{"compound": "Mg-Ag-Ga compound Mg₄Ag₃Ga", "space_group": "P4/mmm", "system": "substitutional In on the Mg site (8-fold site), 1 in 16", "method": "DFT (r2SCAN)", "remark": "doubtful", "substitution energy E_sub [eV]": 0.38}
{"compound": "barium copper oxide (Ba₂Cu₃O₅)", "space_group": "Cmmm", "method": "DFT (r2SCAN)", "unit-cell parameter a [Å]": 3.980, "lattice parameter b [Å]": 19.45, "length of lattice vector c [Å]": 3.858}
{"compound": "Ga₃Al₅P₇As", "space_group": "R3m", "system": "neutral Ga self-interstitial, 48-atom cell, from the pure elements", "method": "DFT (r2SCAN)", "ΔEf [eV]": 3.80}
{"compound": "Li₃Nb₂VCo₃Al₃", "space_group": "Cc", "method": "CAM-B3LYP", "volume [Å^3/atom]": 12.6}
{"compound": "Ti₂FeRh₂CuAl₂", "space_group": "P-4m2", "system": "neutral Ti antisite on the Fe site, 32-atom cell", "method": "DFT (r2SCAN)", "remark": "doubtful", "electronic density of states near the Fermi level (within about 0.4 eV) [states/eV per atom]": 0.445, "spin polarization ratio near the Fermi energy [%]": 13.09, "total magnetic moment per cell [Bohr magnetons]": 3.604, "largest on-site spin moment [Bohr magnetons]": 1.629}
{"compound": "LuInSc₂Tl₄Se₈", "space_group": "C2/m", "method": "vdW-DF-C09", "calculated bandgap [eV]": 0.00}
{"compound": "calcium nickel germanide (CaNi₄Ge₆)", "space_group": "I-42m", "method": "hybrid DFT (HSE06)", "calculated bandgap [eV]": 0.00}
{"compound": "antiperovskite Ba₃SnO", "space_group": "Pm-3m", "system": "substitutional S on the Sn site, 1 in 7", "method": "AM05", "remark": "doubtful: it includes the strain energy of another functional's geometry", "substitution energy E_sub [eV]": -0.53}
{"compound": "Sc₄SeS₃", "space_group": "P6₃/mmc", "method": "DFT (LDA)", "electronic density of states near the Fermi level (within about 0.4 eV) [states/eV per atom]": 0.476}
{"compound": "Sc-Ni-Zn compound Sc₂Ni₃Zn", "space_group": "P6₃/mmc", "system": "(10-10) surface plane, 8.6 Å film", "method": "DFT (r2SCAN)", "average nearest-neighbor distance [Å]": 2.494, "film thickness measured between the outermost atomic centers [Å]": 7.233, "minimum interatomic distance [Å]": 2.303}
{"compound": "indium gallium antimonide (In₃Ga₂Sb₅)", "space_group": "I-4m2", "system": "(100) surface plane, 4.5 Å film", "method": "hybrid DFT (HSE06)", "calculated smallest direct gap [eV]": 1.317}
{"compound": "(11-20)-oriented Cd₂Zn₃S₂Se₃ surface", "space_group": "R3m", "system": "8.0 Å film", "method": "DFT (LDA)", "electron affinity [eV]": 4.42}
{"compound": "francium ruthenium fluoride (FrRuF₆)", "space_group": "R-3m", "system": "(11-20) surface plane, 8.1 Å film", "method": "DFT (r2SCAN)", "electron affinity [eV]": 6.09}
{"compound": "Ga₄NPAs₂", "space_group": "Amm2", "system": "neutral vacancy on the As sublattice, 32-atom cell", "method": "DFT-PBEsol", "electronic density of states near the Fermi level (within about 0.4 eV) [states/eV per atom]": 0.183}
{"compound": "zinc-blende CuCl", "space_group": "F-43m", "method": "GFN1-xTB (tight binding)", "calculated bandgap [eV]": 1.76, "observed": "band gap 3.39 eV (low temperature, exciton energy plus binding energy, exciton spectroscopy)"}
{"compound": "indium gallium phosphide (InGaP₂)", "space_group": "R-3m", "system": "neutral vacancy on the In sublattice, 32-atom cell", "method": "DFT-PBEsol", "remark": "doubtful: the moment doesn't fit the electron count, so bands are partly filled on this k-mesh", "total magnetic moment per cell [Bohr magnetons]": 0.555, "largest on-site spin moment [Bohr magnetons]": 0.058}
{"compound": "Pt-Ag-Cu-Al compound Pt₂AgCuAl₄", "space_group": "Pmm2", "system": "substitutional Cd on the Al site (site 4 of 4), 1 in 16", "method": "DFT (r2SCAN)", "electronic density of states near the Fermi level (within about 0.4 eV) [states/eV per atom]": 0.240}
{"compound": "Hf5Fe2Au", "space_group": "I4/mcm", "method": "optB86b-vdW", "electronic density of states near the Fermi level (within about 0.4 eV) [states/eV per atom]": 0.885}
{"compound": "scandium selenide (Sc₈Se)", "space_group": "P-62m", "system": "neutral vacancy on the Sc sublattice (13-fold site), 27-atom cell, Se-rich", "method": "MACE-MPA-0 (machine-learned potential)", "ΔEf [eV]": 1.42}
{"compound": "Zr-In-Pb compound Zr₅InPb₃", "space_group": "P6₃/mcm", "system": "substitutional Ge on the In site, 1 in 4", "method": "hybrid DFT (HSE06)", "electronic density of states near the Fermi level (within about 0.4 eV) [states/eV per atom]": 0.503}
{"compound": "zirconium sulfide (ZrS₂)", "system": "substitutional vanadium on the Zr site in a sheet, 25% V", "method": "MS2", "total magnetic moment per cell [Bohr magnetons]": 1, "largest on-site spin moment [Bohr magnetons]": 1.136}
{"compound": "UPTe", "space_group": "I4/mmm", "system": "neutral P antisite on the Te site, 30-atom cell", "method": "rVV10", "electronic density of states near the Fermi level (within about 0.4 eV) [states/eV per atom]": 1.738, "spin polarization ratio near the Fermi energy [%]": 63.82, "total magnetic moment per cell [Bohr magnetons]": 15.1, "largest on-site spin moment [Bohr magnetons]": 1.405}
{"compound": "platinum telluride (PtTe₂)", "space_group": "P-3m1", "system": "substitutional Zr on the Pt site, 1 in 9", "method": "TASK", "electronic density of states near the Fermi level (within about 0.4 eV) [states/eV per atom]": 0.321}
{"compound": "CuCNS", "space_group": "P63mc", "system": "Pb substituting for Cu, 1 in 8", "method": "DFT (LDA)", "calculated maximum gap around the Fermi energy [eV]": 1.019, "calculated highest occupied to lowest unoccupied eigenvalue gap [eV]": 0.203, "observed": "undoped CuCNS (P63mc): band gap 3.6 eV"}